DFT results

Formula & Symmetry & System & measured & Method & Result \\
\hline
IrSi2 & I4/mcm & - & - & DFT (LDA) & N(E) within ~0.2 eV of EF 0.290 states/eV per atom \\
Ca2BiSb2 & Immm & +2.4% biaxial strain in the (100) plane & - & rMS-RPBEl & N(E) within ~0.2 eV of EF 0.426 states/eV per atom; total energy per atom referenced to zero strain 6.153 meV/atom; mean in-plane stress σ∥ (positive = tensile) 1.230 GPa \\
SnGeSi & P-3m1 & - & - & AM05 & N(E) within ~0.2 eV of EF 0.047 states/eV per atom \\
Mo4ZnC2P & P-6m2 & - & - & r2SCAN+SOC & N(E) within ~0.2 eV of EF 0.448 states/eV per atom \\
WZrTi2N4 & Pmm2 & - & - & hybrid DFT (HSE06) & N(E) within ~0.2 eV of EF 0.315 states/eV per atom \\
gold & - & ε_[111] = +0.75%, uniaxial & unstrained Au (Fm-3m): plasma energy 8.89 eV (Drude fit to optical data), plasma energy 9.03 eV (Drude fit by eye to infrared optical constants), plasma energy 8.6 eV (Drude fit to optical data) & MS0 & N(E) within ~0.2 eV of EF 0.281 states/eV per atom; Fermi velocity averaged over the Fermi surface 13.52 10⁵ m/s; unscreened plasma energy averaged over polarisation directions 9.045 eV; intraband plasma frequency ωp (E ∥ ab) 9.079 eV; c-axis Drude plasma frequency 8.978 eV; ⟨ρλ⟩ (orientational average) 8.274 10⁻¹⁶ Ω m² \\
MgScAuCu & F-43m & at the lattice parameters of MgScIrCu & - & BEEF-vdW & N(E) within ~0.2 eV of EF 0.580 states/eV per atom; Fermi velocity averaged over the Fermi surface 5.671 10⁵ m/s \\
ScSbFe2O6 & R3 & at the lattice parameters of ScSbNi2O6 & - & DFT (r2SCAN) & N(E) within ~0.2 eV of EF 0.415 states/eV per atom; DOS spin polarization near EF -100 %; maximum site-projected spin moment 3.551 μB \\
MgAg2Cu & I4/mmm & ε_biax = -1.2% in the (110) plane & - & hybrid DFT (HSE06) & N(E) within ~0.2 eV of EF 0.244 states/eV per atom; Fermi velocity averaged over the Fermi surface 14.79 10⁵ m/s; total energy per atom referenced to zero strain 2.178 meV/atom; mean in-plane stress σ∥ (positive = tensile) -1.750 GPa \\
LaCo2B2 & I4/mmm & ε_biax = -1% in the (001) plane & - & DFT (LDA) & N(E) within ~0.2 eV of EF 0.438 states/eV per atom; total energy per atom referenced to zero strain 2.807 meV/atom; mean in-plane stress σ∥ (positive = tensile) -3.542 GPa \\
C40 TiSi2 & P6222 & - & - & HISS & N(E) within ~0.2 eV of EF 0.293 states/eV per atom \\
MgNi2Al & P6_3/mmc & - & - & LAK & N(E) within ~0.2 eV of EF 0.563 states/eV per atom \\
Tl2PBi & I-42d & - & - & PBEsol+D3 & N(E) within ~0.2 eV of EF 0.141 states/eV per atom \\
Ni3Ga & I4/mmm & - & - & DFT (LDA) & N(E) within ~0.2 eV of EF 1.270 states/eV per atom; Fermi velocity averaged over the Fermi surface 1.871 10⁵ m/s \\
Ta7Pt & I4/mmm & uniaxial ε_[100] = -1.5%, ε⊥ = 0 & - & DFT (r2SCAN) & N(E) within ~0.2 eV of EF 0.658 states/eV per atom; total energy per atom referenced to zero strain 4.176 meV/atom; uniaxial stress (+ tensile, − compressive) -5.217 GPa \\
HfZrZnIn & I4/mmm & under 15 GPa pressure & - & DFT (r2SCAN) & N(E) within ~0.2 eV of EF 0.705 states/eV per atom \\
NiGaP & F-43m & - & - & r2SCAN+rVV10 & N(E) within ~0.2 eV of EF 0.273 states/eV per atom; Fermi velocity averaged over the Fermi surface 6.157 10⁵ m/s; unscreened plasma energy averaged over polarisation directions 4.584 eV; ⟨ρλ⟩ (orientational average) 15.36 10⁻¹⁶ Ω m² \\
Zr2CSb & P6_3/mmc & - & - & DFT (r2SCAN) & N(E) within ~0.2 eV of EF 0.491 states/eV per atom \\
Hf2Mn3Fe & R-3m & - & - & HSEsol & N(E) within ~0.2 eV of EF 0.269 states/eV per atom; DOS spin polarization near EF 50.63 %; maximum site-projected spin moment 3.733 μB \\
TiAgAl2 & Fm-3m & - & - & PBEsol+SOC & N(E) within ~0.2 eV of EF 0.875 states/eV per atom \\
TiRh2In & Fm-3m & at the lattice parameters of MgRh2In & - & DFT (LDA) & N(E) within ~0.2 eV of EF 0.927 states/eV per atom; Fermi velocity averaged over the Fermi surface 2.419 10⁵ m/s \\
CuAuO2 & R-3m & - & - & hybrid DFT (HSE06) & N(E) within ~0.2 eV of EF 0.314 states/eV per atom; Fermi velocity averaged over the Fermi surface 4.771 10⁵ m/s \\
TiRu2RhAl2 & Cmmm & ε_[010] = +1.2%, uniaxial & - & DFT (r2SCAN) & N(E) within ~0.2 eV of EF 0.350 states/eV per atom; total energy per atom referenced to zero strain 1.809 meV/atom; uniaxial stress (+ tensile, − compressive) 3.534 GPa \\
Nb2W2CN & I-4m2 & - & - & LDA (VWN) & N(E) within ~0.2 eV of EF 0.404 states/eV per atom \\